Simulation summary

formula	symmetry	functional	volume [Å³/atom]	observed
La6 Mg3 N16 W4	I-43d	r²SCAN	15.5	-
Li1 Na1 Se3 Te2 Y3	R3m	r2SCAN+rVV10	26.0	-
Rh3(AsO4)(PO4)2	Cmcm	r²SCAN	10.9	-
Ta3Sb	Pm-3n	r²SCAN	18.3	volume = 18.24 Å³/atom (diffraction)
Ba1 Re4 Si4	I4/m	r²SCAN	18.0	-
C6 Nb5 Sc1	P-3m1	r²SCAN	11.4	-
Al1 Ga1 H2 Nb2 Ti4	C2	r²SCAN	13.8	-
Au1 Cs1 Cu1 Nb1 Te4	Pna21	r2SCAN+rVV10	32.7	-